Within rVV10, Ge3SSe5 [P3m1, #156] is found to have a cell volume per atom of 23.2 Å³ per atom. In the lab, ZnSe (F-43m) shows a volume of 22.76 Å³/atom (diffraction). cubic ZnSe was studied in PET-MAD-S 1.6 (machine-learned potential), where its cell volume per atom equals 22.7 Å³ per atom. Sr2Ir2AlSi [P4mm, #99] ((001)-plane biaxial strain: -1.5%) was studied in DFT-r2SCAN, where its cell volume per atom equals 23.7 Å³ per atom. Within DFT-HSE06, K2ThCu2S4 [C2/m, #12] (P = 6 GPa) is found to have a cell volume per atom of 20.9 Å³ per atom. Sr3CaBr8 [I4/mmm, #139] was studied in r2SCAN+rVV10, where its cell volume per atom equals 32.2 Å³ per atom. Within r2SCAN+rVV10, SnBi2Se2Te2 [R3m, #160] ((0001)-plane biaxial strain: +0.8%) is found to have a cell volume per atom of 31.5 Å³ per atom. Cd3HgS3Se [R3m, #160] was studied in PET-OMat-S (machine-learned potential), where its cell volume per atom equals 27.3 Å³ per atom. LiNaMoSe4 [I-4, #82] was studied in DFT-PBEsol, where its cell volume per atom equals 31.0 Å³ per atom.